Calculated properties

trigonal WMo2 (P-3m1), uniaxial strain ε = +1.2% along [0001]
functional: DFT-PBE
density of states within about 0.2 eV of the Fermi level: 0.550 states/eV per atom
mean Fermi velocity: 7.666 10⁵ m/s

Ta4CN3 (Pm-3m)
functional: DFT-PBE
calculated band gap: 0.00 eV

tetragonal Cd3SSe2 (I4/mmm)
functional: DFT-PBE
energy of formation: -0.49 eV per atom

tetragonal ZrCuSi2 (P4/nmm)
functional: DFT-PBEsol
energy of formation: -0.61 eV per atom

Cu2ScGaO4 (P-3m1)
functional: MACE-MPA-0 (machine-learned potential)
lowest optical phonon at the zone centre (negative if imaginary): 51.17 cm⁻¹

CoCu (R-3m)
functional: DFT-PBEsol
energy of formation: 0.14 eV per atom

FeMn2Ni (P4/mmm), on the lattice of FePt2Ni
functional: MACE-MPA-0 (machine-learned potential)
shear modulus (Hill average): 37.52 GPa
Young's modulus (Hill average): 92.06 GPa
elastic constant C11: 90.24 GPa
elastic constant C12: 26.34 GPa
elastic constant C13: 51.29 GPa
elastic constant C33: 67.35 GPa

monoclinic PdNiGe2 (P21/m), uniaxial strain ε = -0.75% along [010]
functional: DFT (LDA)
volume: 14.3 Å³ per atom

monoclinic Co2InSb (P21), external pressure of 4 GPa
functional: DFT-PBE
volume: 15.4 Å³ per atom

monoclinic La2TaSbO8 (Cm), +2% equibiaxial strain in (010)
functional: PET-OMAD-S+D3(BJ) (machine-learned potential)
energy relative to the unstrained cell: 6.512 meV/atom
mean in-plane stress, positive in tension: 3.724 GPa

layered lithium cobalt oxide (R-3m), uniaxial strain ε = +1.5% along [0001]
functional: vdW-DF-cx
lowest optical phonon at the zone centre (negative if imaginary): 278.3 cm⁻¹

rhombohedral Mg6HgTe7 (R3m)
functional: PET-OMAD-S (machine-learned potential)
volume: 33.5 Å³ per atom

tetragonal titanium dioxide (P42/nmc)
functional: PET-MAD-S 1.6 (machine-learned potential)
remark: doubtful: the cell is unstable against strain in DFT
elastic constant C11: 258.7 GPa
elastic constant C12: 342.6 GPa
elastic constant C13: 67.55 GPa
elastic constant C33: 175.9 GPa
elastic constant C44: -138.0 GPa

orthorhombic Ge2SeS (Pmc21), +2.4% equibiaxial strain in (001)
functional: GW (G₀W₀@PBEsol)
calculated band gap: 1.55 eV
lab value: unstrained Ge2SeS (alloy, Pnma): band gap = 1.28 eV (optical absorption)

rhombohedral YInN2 (R-3m), external pressure of 1.5 GPa
functional: DFT-PBEsol
lattice constant a: 3.398 Å
lattice constant c: 15.91 Å
density: 7.254 g/cm³
mean distance to the nearest neighbour: 2.367 Å
shortest distance from Y to its first shell of neighbours: 2.371 Å
longest distance from Y to its first shell of neighbours: 2.371 Å

rhombohedral RhCo3Pt (R3m)
functional: DFT-PBEsol
lattice constant a: 2.612 Å
lattice constant c: 31.14 Å
density: 12.86 g/cm³
mean distance to the nearest neighbour: 2.489 Å
shortest distance from Co to its first shell of neighbours: 2.421 Å
longest distance from Co to its first shell of neighbours: 2.625 Å

Hf3Zr (Pmm2), +2.4% biaxial strain in the (010) plane
functional: PET-OMat-S (machine-learned potential)
volume: 23.4 Å³ per atom

rhombohedral In4TeSeS2 (R3m), shear strain of +2.25% between the [1-100] and [0001] directions
functional: DFT (LDA)
energy relative to the unstrained cell: 0.487 meV/atom
shear stress: 0.238 GPa

tetragonal ZrTi2N3 (I4/mmm)
functional: DFT-PBEsol
elastic constant C33: 569.8 GPa
elastic constant C44: 141.7 GPa

MgTe (F-43m)
functional: AM05
calculated band gap: 2.42 eV
lab value: band gap = 3.6 eV

HfSSe, sheet
functional: DFT (LDA)
ionization potential: 5.81 eV

monoclinic hafnium tetrachloride (P2/c)
functional: rVV10
mean electron mass: 2.37 electron masses

tetragonal ZnSn5O6 (P4mm)
functional: HSE06@PBE
calculated smallest direct gap: 2.046 eV

Cd2Zn6S7Se (Cm), +0.75% biaxial strain in the (010) plane
functional: DFT-PBEsol
longest distance from S to its first shell of neighbours: 2.530 Å
strain normal to the (010) plane: -0.676 %